DFT results

DFT-PBEsol predicts that Mn3GaN [Pm-3m] (+1% biaxial strain in the (001) plane) has a mean density of states in a window of roughly ±0.2 eV centred on E_F of 0.734 states/eV per atom, a spin polarisation in the vicinity of the Fermi level of -30.02 % and a maximum spin magnetic moment on a single atom of 1.003 μ_B. Experimentally, unstrained Mn3GaN (cubic, Pm-3m) has an ordered moment of 2.34 μB (for Mn, 4.2 K).
DFT-PBE predicts that Ba2RuMnBi4 [I-4m2] (+1.5% biaxial strain in the (001) plane, other dimensions held) (remark: doubtful) has a mean density of states in a window of roughly ±0.2 eV centred on E_F of 1.113 states/eV per atom, a strain energy E_s of 3.708 meV per atom and a mean in-plane stress (negative in compression) of 1.348 GPa.
DFT (LDA) predicts that Pt6InBi [P4/mmm] (+1.5% uniaxial strain along [001]) has a mean density of states in a window of roughly ±0.2 eV centred on E_F of 0.417 states/eV per atom.
revPBE gives TaNbC2 [P-6m2] a mean density of states in a window of roughly ±0.2 eV centred on E_F of 0.436 states/eV per atom and a ⟨v_F⟩ of 6.127 10⁵ m/s.
DFT-PBE predicts that AuSe3 [P4/mmm] has a mean density of states in a window of roughly ±0.2 eV centred on E_F of 0.441 states/eV per atom and a ⟨v_F⟩ of 11.21 10⁵ m/s.
DFT (LDA) gives Ta2NbC3 [Immm] a mean density of states in a window of roughly ±0.2 eV centred on E_F of 0.306 states/eV per atom.
DFT-PBEsol predicts that ReSTe [P63mc] (on the lattice of WSTe) has a mean density of states in a window of roughly ±0.2 eV centred on E_F of 0.794 states/eV per atom.
rVV10 gives GeBiSbTe4 [R3m] (remark: doubtful) a mean density of states in a window of roughly ±0.2 eV centred on E_F of 0.144 states/eV per atom.
DFT (LDA) predicts that Zn4SSe3 [Pmm2] (remark: doubtful: the average over energy may be far from the value at the Fermi level itself, and can even change the other way) has a mean density of states in a window of roughly ±0.2 eV centred on E_F of 0.187 states/eV per atom.
DFT-PBE gives Heusler AuCuZn2 [Fm-3m] a mean density of states in a window of roughly ±0.2 eV centred on E_F of 0.247 states/eV per atom, a ⟨v_F⟩ of 13.57 10⁵ m/s, an elastic constant C11 of 115.0 GPa, an elastic constant C12 of 117.4 GPa and an elastic constant C44 of 55.79 GPa.
DFT-r2SCAN gives FeTi2P2Cl2 [Cm] (remark: doubtful: the average over energy may be far from the value at the Fermi level itself, and can even change the other way) a mean density of states in a window of roughly ±0.2 eV centred on E_F of 0.642 states/eV per atom.
r2SCAN+rVV10 gives CoRh [P3m1] a mean density of states in a window of roughly ±0.2 eV centred on E_F of 1.176 states/eV per atom, a spin polarisation in the vicinity of the Fermi level of -34.58 % and a maximum spin magnetic moment on a single atom of 2.103 μ_B.
DFT-PBE gives HfCrO5 [Pm] (on the lattice of HfMoO5) (remark: doubtful) a mean density of states in a window of roughly ±0.2 eV centred on E_F of 0.255 states/eV per atom.
DFT (LDA) gives Cr2PBr2I [Pmm2] (no spin) a mean density of states in a window of roughly ±0.2 eV centred on E_F of 1.338 states/eV per atom.
DFT-PBE gives L12 FePd3 [Pm-3m] (+2.4% biaxial strain in the (110) plane) a mean density of states in a window of roughly ±0.2 eV centred on E_F of 0.833 states/eV per atom, a ⟨v_F⟩ of 3.048 10⁵ m/s, a spin polarisation in the vicinity of the Fermi level of -46.59 %, a maximum spin magnetic moment on a single atom of 3.398 μ_B, a strain energy E_s of 15.47 meV per atom and a mean in-plane stress (negative in compression) of 6.726 GPa. As measured, unstrained FePd3 (ordered AuCu3 type, Pm-3m) has an ordered moment of 2.73 μB (for Fe).
DFT (LDA) predicts that MgCuPCl [R3m] has a mean density of states in a window of roughly ±0.2 eV centred on E_F of 0.269 states/eV per atom and a ⟨v_F⟩ of 6.167 10⁵ m/s.
rSCAN gives FeB-type YPt [Pnma] (+2.4% uniaxial strain along [001]) a mean density of states in a window of roughly ±0.2 eV centred on E_F of 0.598 states/eV per atom.
DFT-r2SCAN gives TiAlC2 [P4/mmm] a mean density of states in a window of roughly ±0.2 eV centred on E_F of 0.518 states/eV per atom, a ⟨v_F⟩ of 4.418 10⁵ m/s, a Voigt–Reuss–Hill shear modulus of 119.2 GPa, a Hill-averaged Young's modulus of 304.4 GPa, an elastic constant C11 of 391.1 GPa and an elastic constant C12 of 166.4 GPa.
vdW-DF-cx gives NiAg2Cu4 [I4mm] (at 12 GPa) a mean density of states in a window of roughly ±0.2 eV centred on E_F of 0.326 states/eV per atom.
DFT-PBEsol predicts that BaY2Zr [P-6m2] (+1% uniaxial strain along [1-100], other dimensions held) has a mean density of states in a window of roughly ±0.2 eV centred on E_F of 1.363 states/eV per atom, a strain energy E_s of 0.513 meV per atom and an applied uniaxial stress (σ > 0 for tension) of 0.609 GPa.
DFT-r2SCAN predicts that NiSi [F-43m] has a mean density of states in a window of roughly ±0.2 eV centred on E_F of 0.447 states/eV per atom and a ⟨v_F⟩ of 9.125 10⁵ m/s.
rev-vdW-DF2 gives Pb2RuTaO6 [Pmm2] a mean density of states in a window of roughly ±0.2 eV centred on E_F of 0.308 states/eV per atom, a spin polarisation in the vicinity of the Fermi level of -45.29 % and a maximum spin magnetic moment on a single atom of 0.687 μ_B.
DFT-PBEsol predicts that Ni3Ag3Sn2 [Pm] has a mean density of states in a window of roughly ±0.2 eV centred on E_F of 0.558 states/eV per atom.
DFT-PBEsol predicts that a 2D sheet of HfVS4 (-1.6% uniaxial strain in its plane, at right angles to a shortest lattice vector) has a mean density of states in a window of roughly ±0.2 eV centred on E_F of 0.474 states/eV per atom, a spin polarisation in the vicinity of the Fermi level of 71.17 %, a maximum spin magnetic moment on a single atom of 0.952 μ_B, a strain energy E_s of 2.148 meV per atom and a 2D uniaxial stress σ (positive in tension) of -1.239 N/m.
r2SCAN+SOC predicts that TaN [P63mc] has a mean density of states in a window of roughly ±0.2 eV centred on E_F of 0.189 states/eV per atom.
rVV10 gives SiSn [R3m] (remark: doubtful) a mean density of states in a window of roughly ±0.2 eV centred on E_F of 0.107 states/eV per atom.
WC predicts that CoRu [Pm-3m] has a mean density of states in a window of roughly ±0.2 eV centred on E_F of 1.738 states/eV per atom, a ⟨v_F⟩ of 3.141 10⁵ m/s, a spin polarisation in the vicinity of the Fermi level of -48.66 % and a maximum spin magnetic moment on a single atom of 1.394 μ_B.
WC gives TiWCP [R3m] a mean density of states in a window of roughly ±0.2 eV centred on E_F of 0.524 states/eV per atom and a ⟨v_F⟩ of 3.914 10⁵ m/s.
DFT-r2SCAN gives NiAg3 [Cmmm] (remark: doubtful) a mean density of states in a window of roughly ±0.2 eV centred on E_F of 0.539 states/eV per atom and a ⟨v_F⟩ of 5.008 10⁵ m/s.
revTPSS predicts that PtCo2Ni [P3m1] (-2.4% uniaxial strain along [1-100]) has a mean density of states in a window of roughly ±0.2 eV centred on E_F of 0.816 states/eV per atom, a ⟨v_F⟩ of 3.795 10⁵ m/s, a spin polarisation in the vicinity of the Fermi level of -60.15 % and a maximum spin magnetic moment on a single atom of 1.789 μ_B.
PBE+D3(BJ) gives Nb2S3Se [P3m1] (+2% biaxial strain in the (0001) plane, other dimensions held) a mean density of states in a window of roughly ±0.2 eV centred on E_F of 0.921 states/eV per atom, a strain energy E_s of 9.982 meV per atom and a mean in-plane stress (negative in compression) of 4.276 GPa.
RPBE predicts that hcp Li [P63/mmc] has a mean density of states in a window of roughly ±0.2 eV centred on E_F of 0.489 states/eV per atom and a ⟨v_F⟩ of 7.710 10⁵ m/s.